monoclinic strontium tin niobium nitride SrSnNbN3 (#14) | r2SCAN+rVV10 | atomic volume: 16.1 Å³/atom
monoclinic copper orthoborate (#12) | r2SCAN+U | atomic volume: 11.7 Å³/atom; vs expt.: Cu3(BO3)2 (P-1): volume 10.25 Å³/atom (diffraction)
triclinic titanium vanadium sulfide TiV2S7 (#2) | HSE06+D3 | atomic volume: 17.2 Å³/atom
monoclinic lanthanum vanadium fluoride LaVF7 (#14) | r2SCAN+U+rVV10 | atomic volume: 13.6 Å³/atom